Benchmark for orthorhombic TlNO3

Density: lab: 5.8 g/cm³ (298 K); 5.556 g/cm³ (III, single crystal) | calculated: r²SCAN 5.87 g/cm³
Formation energy: lab: -244 kJ/mol, or -0.506 eV/atom (formation enthalpy, 298 K) | calculated: r²SCAN -0.593 eV/atom
Volume: lab: 15.61 Å³/atom (300 K, diffraction) | calculated: r²SCAN 15.06 Å³/atom
Bulk modulus: lab: 23.5 GPa | calculated: r²SCAN 28.6 GPa